DFT (PBEsol) run on trigonal chromium selenide Cr2Se3 (P-31c, trigonal), (0001) biaxial strain, ε = +3% finished: atomic volume = 20 A^3/atom [observed: unstrained Cr2Se3 (R-3): volume = 19.49 Å³/atom (diffraction)]
PBEsol+D3(BJ) run on trigonal AlAsSiS (P3m1, trigonal) finished: harmonic average of the effective mass of holes over crystal directions = 0.348 m0, G_Hill = 25.10 GPa, aggregate Young's modulus Y (VRH) = 62.82 GPa, c11 = 132.1 GPa, c12 = 30.83 GPa